| Crystal | Space group | Case | Theory | Remark | Result | observed |
|---|---|---|---|---|---|---|
| RbKNb2O6 | P4mm | 1 + 1 superlattice | GGA-PBE | - | mean atomic volume 16.3 A^3/atom | - |
| LiAgGa₂O₄ | P3m1 | 1/1 SL | SevenNet-0 (machine-learned potential) | - | formation energy per atom -1.42 eV/atom | - |
| Ga4P3As | Amm2 | - | GGA-PBE | - | mean atomic volume 21.5 A^3/atom | - |
| NbWRe | Cmme | 2/2 SL | r²SCAN | - | density ρ 15.90 g cm⁻³; mean nearest-neighbour distance 2.715 angstrom; unit-cell parameter a 4.510 angstrom; b 13.49 angstrom; unit-cell edge length c 6.357 angstrom; mean separation ⟨d⟩ between tungsten and its 8 closest neighbors 2.755 angstrom | - |
| ordered Cs₀.₅Rb₀.₅AuTe | Pmm2 | 1/1 SL | GGA-PBE | doubtful | orientationally averaged effective hole mass (harmonic average) 0.702 m_0 | - |
| delafossite ScAgO₂ | R-3m | - | GGA-PBEsol | - | electron effective mass 0.58 m_0 | - |
| ordered CoPdGe₀.₅Si₁.₅ | Pm | - | SevenNet-0 (machine-learned potential) | - | formation energy per atom -0.55 eV/atom | - |
| NiPd | P4/mmm | 3/3 SL | GGA-PBEsol | - | density ρ 10.93 g cm⁻³; mean nearest-neighbour distance 2.513 angstrom; unit-cell parameter a 2.649 angstrom; unit-cell edge length c 10.72 angstrom; mean separation ⟨d⟩ between nickel and its 12 closest neighbors 2.533 angstrom; mean separation ⟨d⟩ between palladium and its 12 closest neighbors 2.692 angstrom | - |
| ordered W₀.₅Mo₀.₅Se₂ | P-6m2 | - | PBE+D3(BJ) | - | formation energy per atom -0.62 eV/atom | - |
| MoTe₂ (molybdenum ditelluride) | - | ultrathin sheet, bilayer, one layer rotated by 180°, Te directly above Te | MS2 | - | electron affinity 3.88 eV | - |
| AsSI (arsenic sulfoiodide) | Pnma | - | HSE06@PBE | - | calculated band gap 1.93 eV | - |
| K2TaNbO6 | Pmm2 | 1 + 1 superlattice | HSE06@PBE | - | calculated band gap 3.94 eV | KTa0.5Nb0.5O3 (alloy): band gap 3.6 eV |
| ordered Cd₀.₂₅Zn₀.₇₅Se₀.₂₅S₀.₂₅Te₀.₅ | P3m1 | 1/1 SL | PET-OMat-S+D3(BJ) (machine-learned potential) | - | mean atomic volume 26.0 A^3/atom | - |
| AlInGaSb₃ | Pmn2₁ | 2/2 SL | MACE-MPA-0 (machine-learned potential) | - | formation energy per atom -0.14 eV/atom | - |
| TiVO₄ | P-42₁m | 2/2 SL | DFT-LDA | doubtful: it includes the strain energy of another functional's geometry | formation energy per atom -3.06 eV/atom | - |
| MgZnO2 | P-4m2 | - | r²SCAN | - | calculated band gap 2.50 eV | Mg0.5Zn0.5O (alloy): band gap 4.5 eV (film) |
| NbS₂ (niobium disulfide) | - | ultrathin sheet, bilayer, one layer rotated by 180°, S directly above S | DFT-LDA | - | work function 6.34 eV | - |
| NiPdGe2 | P21/m | 1 + 1 superlattice | MACE-MPA-0 (machine-learned potential) | - | formation energy per atom -0.37 eV/atom | - |
| MoSTe | - | sheet | DFT-LDA | doubtful | ionisation energy 6.10 eV | - |
| cubic antiperovskite Sr₃GeO | - | - | PBE+D3 | - | mean atomic volume 26.1 A^3/atom | Sr3GeO (Pnma): volume 25.73 Å³/atom (diffraction) |
| ordered ZrGe₀.₅Si₀.₅O₄ | Pm | - | r²SCAN | doubtful: it includes the strain energy of another functional's geometry | formation energy per atom -2.92 eV/atom | - |
| GeScSbSe4 | - | sheet | r²SCAN | doubtful: it includes the strain energy of another functional's geometry | formation energy per atom -0.47 eV/atom | - |
| Sc2GaN3 | Immm | - | WC | - | electron effective mass 0.37 m_0 | - |
| rutile (titanium dioxide) | - | - | PET-OMat-S (machine-learned potential) | - | Hill shear modulus 111.0 GPa; E_Hill 283.1 GPa; c11 263.3 GPa; c12 168.0 GPa; c13 151.2 GPa; c33 466.8 GPa | shear modulus 115 GPa (rutile), Young's modulus 283 GPa (rutile, ceramic), C11 269 GPa, C12 180 GPa (rutile, single crystal), C13 146 GPa, C33 481.9 GPa (rutile) |
| AgPtCuAl | P4/mmm | 1/1 SL | PET-OMAD-S (machine-learned potential) | - | c44 70.06 GPa; νH 0.329; polycrystalline P-wave velocity 4.393 km s⁻¹; polycrystalline shear wave velocity 2.217 km s⁻¹; Debye temperature ΘD from the average sound velocity 305.3 K | - |
| ordered InI₀.₅Br₀.₅ | C2/m | 2/2 SL | r²SCAN | - | orientationally averaged effective hole mass (harmonic average) 0.323 m_0 | - |
| Sb2Se2Te | - | sheet | HSE06@PBE | doubtful | electron affinity 3.95 eV | - |
| Au2Pd2In3Sn | Pmm2 | - | GGA-PBE | - | mean atomic volume 20.6 A^3/atom | - |
| MoGeSi | Cmmm | - | PET-OMat-S (machine-learned potential) | - | mean atomic volume 14.4 A^3/atom | - |
| SnPbZrRuO₆ | R3m | 1/1 SL | GGA-PBEsol | doubtful: it includes the strain energy of another functional's geometry | formation energy per atom -1.76 eV/atom | - |
| ordered BTa₀.₅Nb₀.₅O₄ | I-4m2 | 1/1 SL | SevenNet-0 (machine-learned potential) | - | Debye temperature ΘD from the average sound velocity 737.0 K | - |
| ordered HfGe₀.₅Si₀.₅O₄ | I-4 | - | AM05 | doubtful | orientationally averaged effective hole mass (harmonic average) 1.429 m_0 | - |